Compound  Symmetry  System  Theory  Remark  E<sub>form</sub> [eV/atom]  experiment
ordered Ga<sub>0.4</sub>Al<sub>0.6</sub>Sb  Cm, no. 8  -  PBE+D3(BJ)  doubtful: it includes the strain energy of another functional's geometry  -0.1  -
Cd6Se5S  P31m  -  DFT (PBEsol)  -  -0.6  -
TiNbSi<sub>2</sub>  Cmmm, no. 65  -  WC  doubtful: it includes the strain energy of another functional's geometry  -0.5  -
RuNiSi<sub>2</sub>  P4/mmm, no. 123  -  RPBE  doubtful: it includes the strain energy of another functional's geometry  -0.4  -
ClCs<sub>2</sub>PTi  P-6m2  -  SevenNet-0 (machine-learned potential)  -  -0.8  -
Nb<sub>2</sub>VSn  Ama2, no. 40  -  DFT-LDA  doubtful: it includes the strain energy of another functional's geometry  -0.1  -
Ti<sub>2</sub>VN<sub>3</sub>  I4/mmm, no. 139  -  DFT (PBEsol)  -  -1.7  -
Ge2Sb2Te5  P-1  -  DFT (PBEsol)  -  -0.1  Ge2Sb2Te5 (layered tetradymite-like, P-3m1): formation enthalpy = -0.1107 eV/atom (298 K, silver-saturated, extrapolated from 455-505 K, EMF of galvanic cells)
ordered CdSe<sub>0.125</sub>S<sub>0.125</sub>Te<sub>0.75</sub>  Cm, monoclinic  -  PET-OMAD-S (machine-learned potential)  -  -0.4  -
Ga<sub>3</sub>AlAsN<sub>3</sub>  Pm, no. 6  -  PET-OMAD-S (machine-learned potential)  -  -0.5  -
W2MoS4Se2  -  sheet  revTPSS  -  -0.8  -
RhCo<sub>2</sub>Ni<sub>2</sub>  Immm, no. 71  -  MACE-MPA-0 (machine-learned potential)  -  0.0  -
Ga<sub>2</sub>AlP<sub>2</sub>Sb  P3m1, no. 156  -  PET-OMat-S (machine-learned potential)  -  -0.3  -
TiTaRu2  P4/mmm  -  DFT-LDA  doubtful: it includes the strain energy of another functional's geometry  -0.5  -
Lu2GeSiO7  Cm  -  MACE-MPA-0 (machine-learned potential)  -  -3.1  -
CaCuPt<sub>4</sub>  Cmmm, no. 65  -  r2SCAN meta-GGA  -  -0.5  -
wurtzite AlSb  P63mc  -  PBE+D2  doubtful: it includes the strain energy of another functional's geometry  -0.1  AlSb (F-43m): formation enthalpy = -50.2 kJ/mol
NaAgO  I4/mmm, no. 139  -  DFT (PBEsol)  -  -0.8  -
CoCu3  R-3m  -  DFT (PBEsol)  -  0.1  -
potassium niobate  R-3, no. 148  -  SevenNet-0+D3(BJ) (machine-learned potential)  -  -2.5  KNbO3 (orthorhombic perovskite, Amm2): formation enthalpy = -1336 kJ/mol (powder, 298 K, oxide melt solution calorimetry with thermochemical cycle)
YFeNi<sub>3</sub>Pt  P-6m2, no. 187  -  SevenNet-0 (machine-learned potential)  -  -0.4  -
TiTaSi4  F222  -  DFT (PBEsol)  -  -0.6  -
Y<sub>3</sub>Sc<sub>2</sub>InN<sub>6</sub>  Cm, no. 8  -  DFT (PBEsol)  -  -1.6  -
Sr<sub>2</sub>HgBi<sub>2</sub>  Ibam, no. 72  -  revTPSS  doubtful: it includes the strain energy of another functional's geometry  -0.7  -
CsCl-type SiRu  Pm-3m, no. 221  -  DFT (PBEsol)  -  -0.7  SiRu (phase not stated): formation enthalpy = -84.5 kJ/mol (298 K)
calcium hydride chloride  P6<sub>3</sub>/mmc, no. 194  -  PET-MAD-S 1.6 (machine-learned potential)  -  -1.7  CaHCl (P4/nmm): formation enthalpy = -504.2 kJ/mol (at 298 K)
zinc silicate phase II  -  -  SevenNet-0 (machine-learned potential)  -  -2.1  Zn2SiO4 (phenakite type, R-3): formation enthalpy = -1636.8 kJ/mol
ScTaB<sub>2</sub>  Pmn2<sub>1</sub>, no. 31  -  MS2  doubtful: it includes the strain energy of another functional's geometry  -0.6  -
V5B2Si  I4/mcm  -  PET-OMAD-S (machine-learned potential)  -  -0.7  -
ZrPtGe  F-43m, no. 216  -  r2SCAN meta-GGA  doubtful: it includes the strain energy of another functional's geometry  -1.1  -
CsRbH2  R-3m  -  DFT (PBEsol)  -  -0.2  -
Hf<sub>6</sub>ZrTiC<sub>2</sub>N<sub>6</sub>  Pm, no. 6  -  DFT (PBEsol)  doubtful: it includes the strain energy of another functional's geometry  -1.7  -